Simulation summary

Calculations on Ti3CN2 [C2/m] (-3% biaxial strain in the (001) plane) with DFT (PBEsol) yield a lattice constant a of 15.09 Å, a lattice constant b of 2.906 Å, a lattice constant c of 5.255 Å, a density of 5.584 g/cm³, a mean distance to the nearest neighbour of 2.081 Å and a shortest distance from C to its first shell of neighbours of 2.076 Å.
With DFT (PBEsol), we obtain for yttrium niobate [P2/c] (started as Pc) an energy of formation of -3.30 eV per atom.
Calculations on beta-silicon nitride (started as P63/m) with DFT (PBE) (remark: doubtful: it includes the strain energy of another functional's geometry) yield an energy of formation of -1.10 eV per atom. Measurements on it find a formation enthalpy of -828 kJ/mol (powder, 298.15 K, fluorine combustion calorimetry).
Calculations on ordered Mg0.25Cd0.5Hg0.25Te [Pm] (+2.25% shear strain between [010] and [100]) with DFT-LDA yield an energy relative to the unstrained cell of 0.838 meV/atom and a shear stress of 0.362 GPa.
With GFN1-xTB (tight binding), we obtain for ordered InP0.5As0.5 [Pm] (Pm order with 56% unlike pairs) an energy relative to the Pm order with 44% unlike pairs of -3.215 meV/atom.
With DFT-LDA, we obtain for a free-standing 2D crystal of chromium silicon telluride (+3% biaxial strain in its plane) an ionization potential of 5.64 eV.
With DFT (PBE), we obtain for Li2NiZrO4 [C2/m] (-1.6% uniaxial strain along [010]) a volume of 10.0 Å³ per atom.
With DFT (PBE), we obtain for ordered Ge0.5Si0.5C [P3m1] (+3.6% biaxial strain in the (11-20) plane) a volume of 12.1 Å³ per atom.
With DFT (PBE), we obtain for V4AgAl11 [P4mm] a lattice constant a of 3.870 Å and a lattice constant c of 16.04 Å.
With HSE06@PBE, we obtain for Ga2AlAs3 [Imm2] a computed band gap of 1.70 eV.
With MACE-MPA-0 (machine-learned potential), we obtain for MnNiTe2 [R-3m] an energy of formation of -0.08 eV per atom.
Calculations on titanium aluminide [P4/nmm] (-0.5% uniaxial strain along [100]) with vdW-DF-cx yield a volume of 16.3 Å³ per atom.